First-principles data

r2SCAN meta-GGA run on La₆In₂GaGe (space group F222) finished: volume = 30.2 Å³ per atom
HSE06 hybrid DFT run on TaWSi₄ (space group P4/mmm), (101) slab, slab thickness = 12.0 Å finished: theoretical band gap = 0.00 eV
HISS+SOC run on zinc-blende BePo finished: theoretical band gap = 1.54 eV
DFT (PBEsol) run on V₁₁Co (space group Immm) finished: elastic Debye temperature = 391.9 K
HSE06+D3(BJ) run on SnPtS2Te2 (space group P3m1), As substituting for S (site 1 of 2), 1 in 8 finished: density of states within about 0.4 eV of the Fermi level = 0.156 states/eV per atom
HSE06 hybrid DFT run on Ba₂InO₃F (space group P4/nmm), (100) slab, slab thickness = 10.4 Å finished: ionization energy = 4.75 eV
HSE06 hybrid DFT run on BaH₄O₂Br₂ (space group C2/c), N-on-O substitution (N_O), 1 of 16 replaced finished: lattice constant a = 10.54 Å, lattice constant b = 7.248 Å, lattice constant c = 8.424 Å, mean distance from the doped site to its 2 nearest neighbours = 1.026 Å, change in volume per atom = 0.389 %
HISS run on BaAg3Sb2 (space group C2/m), (110) surface, 8.8 Å film finished: theoretical band gap = 0.00 eV
r2SCAN meta-GGA run on Cd5ZnO6 (space group C2/m) finished: formation energy = -1.28 eV per atom
MACE-MPA-0 (machine-learned potential) run on Cs₃K₂LiBi₂ (space group R-3m) finished: formation energy = -0.38 eV per atom
DFT (PBEsol) run on MnIr₃Al₂ (space group P-3m1) finished: lowest optical phonon at the zone centre (negative if imaginary) = 131.8 cm⁻¹
r2SCAN meta-GGA run on La2PtSe (space group R-3m), (10-10) surface, 12.0 Å film finished: mean distance to the nearest neighbour = 2.902 Å, distance between the film's outermost nuclei = 10.78 Å, shortest distance between two atoms = 2.764 Å
PET-OMat-S (machine-learned potential) run on ScTa₄Fe₅ (space group P4/mmm) finished: volume = 14.5 Å³ per atom
HSE06 hybrid DFT run on Si₂CN₄ (space group Aea2) finished: lattice constant a = 5.481 Å, lattice constant b = 13.90 Å, lattice constant c = 4.854 Å; vs observed: a = 5.44, b = 13.58, c = 4.81 Å (powder, diffraction, on the paper's own axes)
DD-r²SCANH run on ZrSSe (space group P3m1), Cl-on-Se substitution (Cl_Se) (site 5 of 5), 1 of 15 replaced (remark: doubtful) finished: theoretical widest gap near the Fermi level = 0.818 eV, net spin moment of the cell = 0.500 μB, largest spin moment on one atom = 0.107 μB; vs observed: ZrSSe (P-3m1): band gap 1.46 eV (single crystal, n-type, approximate)
HSE06 hybrid DFT run on Ga₄PAs₃ (space group P-4m2), neutral P vacancy defect (v_P), supercell of 32 atoms finished: theoretical widest gap near the Fermi level = 0.417 eV, theoretical gap between filled and empty levels = 0.000 eV; vs observed: Ga4PAs3 (alloy, F-43m): band gap 1.72 eV (film, photoluminescence)